Computed values

1. orthorhombic I4In3Rb (Cmmm): DFT (PBEsol) (remark: doubtful) effective mass of electrons 0.28 m0
2. ZB InP: PET-MAD-S 1.6 (machine-learned potential) mean atomic volume 26 Å^3/atom; vs experimental value: volume = 25.27 Å³/atom (diffraction)
3. pyrite-type GeN2: r2SCAN meta-GGA calculated E_gap 2.9 eV
4. trigonal CMg2NTi4 (P-3m1), -3% uniaxial strain along [0001], other dimensions held: SCAN density of states within about 0.2 eV of the Fermi energy 0.600 states/eV per atom
5. tetragonal CdMnS2 (P-4m2), on the lattice of MnCoS2: PBEsol+DMFT largest long-lived d-shell local moment in the paramagnetic state 4.491 μB, largest instantaneous d-electron local moment 4.548 μB
6. monoclinic As2BaO6 (C2/c): r2SCAN meta-GGA E_form -1.9 eV/atom
7. rhombohedral Mg2O6TiZr (R3), -2.4% biaxial strain in the (11-20) plane: HSE06 hybrid DFT calculated E_gap 5.2 eV
8. orthorhombic AlMg2Si2 (Immm): r2SCAN meta-GGA E_form 0.0 eV/atom
9. hexagonal B2Fe3U (P6/mmm), +4.5% biaxial strain in the (0001) plane: rSCAN density of states within about 0.2 eV of the Fermi energy 0.742 states/eV per atom, strain energy per atom 68.40 meV atom⁻¹, average in-plane stress (tensile positive) 21.36 GPa
10. tetragonal IrNi2Ta (P4/mmm): HSE12s θ_D^el 397.8 K
11. β-Al2O5Ti (Cmcm), +1% uniaxial strain along [001]: r2SCAN meta-GGA effective mass of electrons 2.50 m0
12. monoclinic Hf2NbS8Sn (P2/m): rVV10 mean atomic volume 22 Å^3/atom
13. HfTaGe (P4/nmm): DFT-LDA (remark: doubtful: it includes the strain energy of another functional's geometry) E_form -0.6 eV/atom
14. tetragonal Co2GeMg2 (P4/mbm): DFT (PBEsol) wavenumber of the lowest-lying optical phonon at the Brillouin zone centre (negative if imaginary) 96.34 1/cm
15. orthorhombic Nb6PbS16 (Amm2): r2SCAN meta-GGA mean atomic volume 23 Å^3/atom
16. anti-CdCl2-type CY2, -0.75% biaxial strain in the (10-10) plane: SevenNet-l3i5 (machine-learned potential) mean atomic volume 23 Å^3/atom; vs experimental value: unstrained CY2 (R-3m): volume = 22.71 Å³/atom (diffraction)
17. Nb2MoRu4Ag (P4/mmm), -3% biaxial strain in the (001) plane: DFT (PBEsol) mean atomic volume 15 Å^3/atom
18. monoclinic CdCu2GeSe2Te2 (C2), -2.4% biaxial strain in the (010) plane: GAM strain energy per atom 5.902 meV atom⁻¹, average in-plane stress (tensile positive) -1.344 GPa
19. trigonal S3Sn2Te (P3m1), -3% uniaxial strain along [1-100]: DFT-LDA density of states within about 0.2 eV of the Fermi energy 0.295 states/eV per atom
20. monoclinic InIrS4 (P2/m), on the lattice of IrAuS4: PET-MAD-S 1.6 (machine-learned potential) bulk modulus B 56 GPa
21. Al5InP2As4 (P3m1): HSE06 hybrid DFT mean atomic volume 23 Å^3/atom
22. monoclinic Hf2PdSi2 (C2/m): r2SCAN meta-GGA density of states within about 0.2 eV of the Fermi energy 0.371 states/eV per atom
23. trigonal Ge2In2O5 (P-3m1): rev-vdW-DF2 E_form -1.2 eV/atom
24. CrFI2 (Immm): TM (remark: doubtful: it includes the strain energy of another functional's geometry) E_form -1.4 eV/atom
25. NiCu (Pm-3m): CHGNet 0.3.0 (machine-learned potential) mean atomic volume 11 Å^3/atom
26. BeCd4S5 (I-4), +2.25% biaxial strain in the (001) plane, other dimensions held: vdW-DF3-opt1 calculated lowest direct band-gap energy E_dir 1.260 eV
27. triclinic C4H10O (P1): SevenNet-l3i5+D3(BJ) (machine-learned potential) mean atomic volume 8 Å^3/atom; vs experimental value: volume = 7.99 Å³/atom (110 K, diffraction)
28. U2NiZnSn2 (P-6m2), +3% biaxial strain in the (0001) plane, other dimensions held: vdW-DF-cx density of states within about 0.2 eV of the Fermi energy 1.457 states/eV per atom, spin polarisation near the Fermi level 35.81 %, maximum spin magnetic moment on a single atom 2.417 μB
29. Zn2SSe (Cm), +1% uniaxial strain along [100], other dimensions held: DFT-LDA hole effective mass (harmonic mean over directions) 0.346 m0
30. tetragonal AgCuTa (P4/nmm): PBEsol+SOC calculated E_gap 0.0 eV
31. DyRu2Si2 (I4/mmm): DFT (PBEsol) E_form -0.9 eV/atom
32. C2H6Br2SSe (P21/c), at 0.5 GPa: TASK calculated E_gap 3.0 eV